Computed values

delta′-dititanium nitride, -1.6% biaxial strain in the (001) plane | PET-MAD-S 1.6 (machine-learned potential) | average volume per atom: 12.3 Å^3/atom [expt.: unstrained Ti2N (I41/amd): volume 12.58 Å³/atom (diffraction)]
InSe (indium monoselenide) (space group No. 140) | PBE | average volume per atom: 29.0 Å^3/atom
natrite (sodium carbonate), +2% biaxial strain in the (010) plane | PBEsol | average volume per atom: 11.8 Å^3/atom [expt.: unstrained Na2CO3 (C2/m): volume 11.52 Å³/atom (diffraction)]
simple cubic antimony | LDA | average volume per atom: 28.4 Å^3/atom [expt.: volume 31.55 Å³/atom (diffraction)]
NbMoN2 (space group No. 187) | MACE-MPA-0 (machine-learned potential) | average volume per atom: 10.4 Å^3/atom
TiTeO4 (space group No. 65) | PBE | average volume per atom: 12.5 Å^3/atom
PdNi3Si4 (space group Pm), +1% uniaxial strain along [001] | PBEsol | average volume per atom: 12.6 Å^3/atom
Cd5SeTe4 (space group No. 160), +1.6% biaxial strain in the (0001) plane | PBEsol | average volume per atom: 33.6 Å^3/atom
InGaScAlO6 (space group Cm), +2.4% biaxial strain in the (001) plane | BLYP | average volume per atom: 13.1 Å^3/atom
wurtzite magnesium telluride (space group No. 186), -0.75% biaxial strain in the (0001) plane | MACE-MPA-0+D3(BJ) (machine-learned potential) | average volume per atom: 32.8 Å^3/atom [expt.: unstrained MgTe (P63mc): volume 33.00 Å³/atom (diffraction)]
Co4N (tetracobalt nitride) (space group No. 221) | PBEsol | average volume per atom: 9.9 Å^3/atom
Y2Pt2AsSb (space group R3m) | rev-vdW-DF2 | average volume per atom: 23.1 Å^3/atom